Within r2SCAN, Ac₂C₂Te [C2/c, monoclinic] is found to have a bulk modulus of 62 GPa.
Within r2SCAN+U, MnGaF₅ [C2/c, monoclinic] is found to have a largest atomic moment of 4.20 μB, a magnetisation of 0.00 T and a lead of parallel spins over the best other order of -3 meV per magnetic atom.
Within PBEsol+DMFT at 600 K, paramagnetic, LiCoAsO4 [Pnma] is found to have a largest instantaneous local moment along one axis by DMFT of 2.91 μB, a paramagnet's largest lasting local moment along one axis by DMFT of 2.89 μB and a gap of the paramagnet by DMFT of 3.35 eV.
Within r2SCAN, cubic silver(I) phosphate is found to have a formation energy of -1.22 eV/atom. Experiment gives Ag3PO4 (P-43n) a formation enthalpy of -988.31 kJ/mol, or -1.2804 eV/atom.
BaIn6 [P4/nbm] was studied in r2SCAN, where its volume equals 29.9 Å³/atom.
Within r2SCAN, the (131) surface of Ru3Al2Si [Cmmm] is found to have a work function of 4.74 eV.
Zr₆PdZn [Pm3̄, cubic] was studied in r2SCAN (remark: the magnetic order is undecided), where its largest atomic moment equals 0.06 μB, its magnetisation equals 0.05 T, its size of the spin polarisation at Fermi level equals 2 % and its lead of parallel spins over the best other order equals 0.0 meV per magnetic atom.
rock salt lutetium monotelluride was studied in r2SCAN (remark: with spin-orbit coupling), where its energy above competing phases equals 92 meV/atom.
Within r2SCAN, Sc₅ZrCo₄ [Cm, monoclinic] is found to have a volume of 18.0 Å³/atom.
BaHo₂Te₄ [Pnma, orthorhombic] was studied in r2SCAN+rVV10, where its shear modulus equals 24 GPa and its Young's modulus equals 61 GPa.
EuPdHg₂ [Cmcm, orthorhombic] was studied in r2SCAN+rVV10, where its calculated band gap equals 0.00 eV.
Within r2SCAN+rVV10, Y3NTe3 [P21/c] is found to have a formation energy of -1.79 eV/atom.
Within r2SCAN, the (112) Mg₃Ag₇Hg₂ surface [P4/mmm, tetragonal] is found to have a surface energy of 0.82 J/m2.
Within r2SCAN, the (111) CuRuO₄ surface [Cmmm, orthorhombic] is found to have a surface energy of 0.86 J/m2.
Within r2SCAN, the (011̄2) Ti₂Mn₄Al₃ surface [P3̄m1, trigonal] is found to have a surface energy of 1.77 J/m2.
Within r2SCAN+rVV10, the (010) TlSeS surface [C2/c, monoclinic] is found to have a surface energy of 0.23 J/m2.
Within rev-vdW-DF2, GeSi₂As₃ [C2/m, monoclinic] is found to have a density of 4.22 g/cm³ and an energy above competing phases of -1 meV/atom.
SrCa₃O₄ [Pm3̄m, cubic] was studied in HSE06, where its calculated band gap equals 5.02 eV.
the (112̄0) GaAlN₂ surface [P3m1, trigonal] was studied in r2SCAN, where its surface energy equals 2.21 J/m2.
Within HSE06, cobalt(II) tellurite [Pnma, orthorhombic] is found to have a magnetic moment of 0.00 μB/atom.
Within HSE06, Bi₁₃O₂₀ [I23, cubic] is found to have a calculated least direct gap of 2.49 eV, a density of 9.10 g/cm³ and an energy above competing phases of 35 meV/atom.
Within r2SCAN, NpO2 [Fm-3m] is found to have a calculated band gap of 0.71 eV. In the lab, NpO2 (Fm-3m) shows an optical gap of 2.85 eV (give or take 0.1, at room temperature, by optical absorption, on an epitaxial film).
Within a learned potential (on structures that it relaxed and DFT didn't), LiBeN [P2₁/c, monoclinic] (ion: Li, by: vacancy, directions: 1) is found to have a migration barrier for Li by vacancies along the easiest path, by a learned potential of 0.41 eV.
the (010) Mn₂Co₃Al surface [Cmmm, orthorhombic] was studied in r2SCAN, where its surface energy equals 2.31 J/m2.